* rhombohedral Sc2PbS4 (R-3m, #166): r2SCAN+D3(BJ) (remark: without LO-TO splitting) top zone-centre optical mode 313 1/cm
* Cr2Mn3Al (P4/mmm), +3% biaxial strain in the (001) plane, other dimensions held: HSEsol (remark: without LO-TO splitting) top zone-centre optical mode 429 1/cm
* Sc2WB6 (P6/mmm): DFT (PBEsol) (remark: without LO-TO splitting) top zone-centre optical mode 875 1/cm
* YIn2AlN4 (I-4): PET-OMAD-S (machine-learned potential) (remark: without LO-TO splitting) top zone-centre optical mode 628 1/cm
* orthorhombic TaNi2Cu (Pmmm, #47): r2SCAN meta-GGA (remark: without LO-TO splitting) top zone-centre optical mode 248 1/cm
* tetragonal BaLaO (P4/nmm, #129): DFT (PBEsol) (remark: doubtful: it relaxed to a cell whose proportions differ from the given one's by over 8%; without LO-TO splitting) top zone-centre optical mode 354 1/cm
* trigonal V2SiMoC4 (P3m1, #156): DFT (PBEsol) (remark: without LO-TO splitting) top zone-centre optical mode 738 1/cm
* chalcopyrite ZnGeP2 (I-42d), -0.5% biaxial strain in the (110) plane: SevenNet-0 (machine-learned potential) (remark: without LO-TO splitting) top zone-centre optical mode 309 1/cm; vs observed: unstrained ZnGeP2 (I-42d): highest zone-centre phonon 399 cm⁻¹ (optical phonon spectroscopy)
* tetragonal La2IrCuC (P4/mmm, #123): SevenNet-0 (machine-learned potential) (remark: without LO-TO splitting) top zone-centre optical mode 607 1/cm
* tetragonal TaFeIr2 (I-4m2, #119): DFT (PBEsol) (remark: not the ground state; without LO-TO splitting) top zone-centre optical mode 199 1/cm
* 2H-NbS2, +3% uniaxial deformation along [11-20]: rVV10 (remark: without LO-TO splitting) top zone-centre optical mode 376 1/cm; vs observed: unstrained NbS2 (3-layer polytype, R3m): highest zone-centre phonon 450 cm⁻¹ (Raman spectroscopy)
* trigonal Ir2Al2Ge (P-3m1, #164): HISS (remark: without LO-TO splitting) top zone-centre optical mode 372 1/cm
* cubic TlRbSe (F-43m, #216): BEEF-vdW (remark: without LO-TO splitting) top zone-centre optical mode 93 1/cm
* cubic Cs3RbAu4 (Pm-3m, #221): DFT (PBEsol) (remark: without LO-TO splitting) top zone-centre optical mode 64 1/cm
* monoclinic ZrTiTe4 (P2/m, #10), ε_biax = +2.4% in the (100) plane, all other strains zero: HSE06+D3(BJ) (remark: without LO-TO splitting) top zone-centre optical mode 270 1/cm
* tetragonal Ti3Ru2Ga (P4/mmm, #123): DFT (PBEsol) (remark: without LO-TO splitting) top zone-centre optical mode 330 1/cm
* trigonal RbCu3TeSe (P3m1, #156): HSE06 hybrid DFT (remark: without LO-TO splitting) top zone-centre optical mode 305 1/cm
* KBiZr2O6 (P4mm): r2SCAN meta-GGA (remark: without LO-TO splitting) top zone-centre optical mode 771 1/cm
* cubic TaSTe (F-43m, #216): r2SCAN meta-GGA (remark: without LO-TO splitting) top zone-centre optical mode 389 1/cm
* orthorhombic Rb3Li2I5 (Immm, #71): DFT (PBEsol) (remark: without LO-TO splitting) top zone-centre optical mode 306 1/cm
* tetragonal BaNi2P2 (I4/mmm, #139), under an applied pressure of 3 GPa: r2SCAN meta-GGA (remark: without LO-TO splitting) top zone-centre optical mode 347 1/cm
* rhombohedral HgZn3S2Te2 (R3m, #160): PET-OMat-S (machine-learned potential) (remark: without LO-TO splitting) top zone-centre optical mode 307 1/cm
* Ir3ZnGa2 (P4/mmm): HSE06 hybrid DFT (remark: without LO-TO splitting) top zone-centre optical mode 262 1/cm
* cubic NbW (Fd-3m, #227): DFT-LDA (remark: without LO-TO splitting) top zone-centre optical mode 260 1/cm
* kesterite-type Cu2NiGeS4: DFT (PBEsol) (remark: without LO-TO splitting) top zone-centre optical mode 345 1/cm
* MgAuCuSn (F-43m): PET-OMat-S (machine-learned potential) (remark: without LO-TO splitting) top zone-centre optical mode 192 1/cm
* trigonal Cd2ZnTe3 (P3m1, #156): SevenNet-0 (machine-learned potential) (remark: without LO-TO splitting) top zone-centre optical mode 157 1/cm
* tetragonal LiZn2AlS4 (I-42m, #121): DFT (PBEsol) (remark: without LO-TO splitting) top zone-centre optical mode 434 1/cm
* tetragonal Sc2RhNi (P4/mmm, #123): DFT (PBEsol) (remark: without LO-TO splitting) top zone-centre optical mode 309 1/cm
* monoclinic Cd3ZnSe3Te (Pm, #6): Stillinger-Weber (force field) (remark: without LO-TO splitting) top zone-centre optical mode 302 1/cm
* tetragonal LaCu2HgSi (I4mm, #107), using the LaZn2HgSi cell parameters: DFT (PBEsol) (remark: without LO-TO splitting) top zone-centre optical mode 303 1/cm
* CsMg4PAs2 (P4/mmm), at 3 GPa: DFT (PBEsol) (remark: without LO-TO splitting) top zone-centre optical mode 333 1/cm